Simulation summary

Crystal, Space group, Case, Method, Remark, Result, measured
V5CsSe8, "C2/m, No. 12", -, PBEsol, doubtful, density of states within about 0.4 eV of the Fermi level 0.627 states/eV per atom; spin polarisation near the Fermi level 35.11 %; largest spin moment on one atom 1.680 μB, -
InGa3P3As, Cm, "neutral P vacancy (site 1 of 4), 32-atom cell, from the pure elements", LDA, doubtful: it includes the strain energy of another functional's geometry, formation energy 3.7 eV, -
ZrLiSe2, "P-3m1, No. 164", -, PET-OMAD-S (machine-learned potential), -, formation energy -1.4 eV per atom, -
VSiSb, "P4/nmm, No. 129", "(100) slab, 5.3 Å film", HSE12s, doubtful: it includes the strain energy of another functional's geometry, surface energy 1.3 J/m², -
triiron aluminide (Fe3Al), "I4/mmm, No. 139", -, r2SCAN, -, density of states within about 0.4 eV of the Fermi level 0.720 states/eV per atom; spin polarisation near the Fermi level -47.52 %; largest spin moment on one atom 2.519 μB, Fe3Al (Fm-3m): ordered moment 2.18 μB (for Fe)
AlZn3La2Ge4, "C222, No. 21", "Ni at the Ge position (site 1 of 3), 1 in 12", PET-OMat-S (machine-learned potential), -, substitution energy -0.7 eV, -
TiPd2Zn, I4/mmm, "Nb substituting for Ti, 1 in 8", r2SCAN, "doubtful: the average over energy may be far from the value at the Fermi level itself, and can even change the other way", density of states within about 0.4 eV of the Fermi level 0.703 states/eV per atom, -
PdErAsP, "P4/nmm, No. 129", -, PBEsol, -, density of states within about 0.4 eV of the Fermi level 1.653 states/eV per atom; spin polarisation near the Fermi level -61.53 %; largest spin moment on one atom 2.555 μB, -
ZrCs2Cl4Br2, "C2/m, No. 12", "(001) slab, 12.2 Å film", PBEsol, -, ionization energy 6.5 eV, -
Al4Ga2PdY, "P4/mmm, No. 123", "neutral Ga interstitial, 32-atom cell", r2SCAN, -, density of states within about 0.4 eV of the Fermi level 0.230 states/eV per atom, -
AlFeCu2O4, "P-3m1, No. 164", "(10-10) slab, 9.8 Å film", PBEsol, "doubtful: the run may have ended in a false, metastable or unconverged electronic or spin state", magnetic moment 0.2 μB per atom, -
Mg2GaPN4, Pmn21, -, PBEsol, -, static dielectric constant 9, -
HgLiFrSe2, "I-4m2, No. 119", "(100) slab, 8.8 Å film", TASK, -, electron affinity 2.7 eV, -
Al3CuZr3Si2, "P-62m, No. 189", "(10-10) slab, 11.6 Å film", r2SCAN, -, density of states within about 0.2 eV of the Fermi level 0.507 states/eV per atom, -
MoZr2Hf2C5, "R3m, No. 160", "neutral Hf antisite on the Zr site (site 1 of 2), 30-atom cell, from the pure elements", r2SCAN, "doubtful: the cells may differ in a second way, such as a distortion that only some of them made, so their differences needn't come from the stated change", formation energy -0.2 eV, -
Ga2MgSiN4, "I-42m, No. 121", "(100) slab, 11.4 Å film", LDA, doubtful: it includes the strain energy of another functional's geometry, surface energy 3.5 J/m², -
PtPd2Co2Fe, "Cm, No. 8", -, SevenNet-l3i5 (machine-learned potential), -, highest zone-centre vibration of the computed cell 291.7 cm⁻¹, -
ZnAl3, P4/mmm, "(110) surface, 4.0 Å film", HISS, -, computed band gap 0.0 eV, -
RuAl3, P42/mnm, -, SevenNet-0 (machine-learned potential), -, formation energy -0.5 eV per atom, -
KTaO3, C2/m, "neutral O vacancy (site 2 of 3), 30-atom cell, from the pure elements", HSE06, -, formation energy 6.6 eV, -
cesium tetrafluoroantimonate(III) (CsSbF4), "C2, No. 5", -, r²SCAN+D3(BJ)-ATM, -, volume 22 Å³ per atom, CsSbF4 (Pbam): volume 20.03 Å³/atom (diffraction)
CuMn2As2O8, "P-1, No. 2", "(001) slab, 6.2 Å film", HSE12, -, largest spin moment on one atom 4.296 μB, -
GeP, R3m, -, PBEsol+D3, -, density of states within about 0.2 eV of the Fermi level 0.052 states/eV per atom, -
Ni3PtSc4, "R-3m, No. 166", -, MACE-MPA-0 (machine-learned potential), without LO-TO splitting, highest zone-center phonon 221 cm⁻¹, -
Pb4S3Se, Cmmm, "neutral Se vacancy, 32-atom cell", rVV10, -, computed gap between filled and empty levels 0.000 eV, -
IrLaO4, "P21/c, No. 14", -, PBEsol, -, volume 13 Å³ per atom, -
copper(II) tantalate (CuTa2O6), "P-1, No. 2", "(100) slab, 7.3 Å film", HSE06, not the ground state, surface energy 0.8 J/m², -
W3V3N4, "P4mm, No. 99", "(110) slab, 6.1 Å film", PBEsol, -, surface energy 1.9 J/m², -
CrMoW2N4, "P-6m2, No. 187", -, PBEsol, -, density of states within about 0.2 eV of the Fermi level 0.495 states/eV per atom; shear modulus (Hill average) 225.8 GPa; Young's modulus (Hill average) 568.2 GPa; elastic constant C11 660.7 GPa; elastic constant C12 240.8 GPa; elastic constant C13 223.9 GPa, -
Al4CuCo2Ru, "I4/mmm, No. 139", "(100) slab, 5.9 Å film", r2SCAN, -, surface energy 2.1 J/m², -
FeZr3Si3, "C2/m, No. 12", -, TM, -, density of states within about 0.4 eV of the Fermi level 0.525 states/eV per atom, -
Al3PAs2, "C2, No. 5", "(100) slab, 5.9 Å film", HSE06, -, computed band gap 0.9 eV, -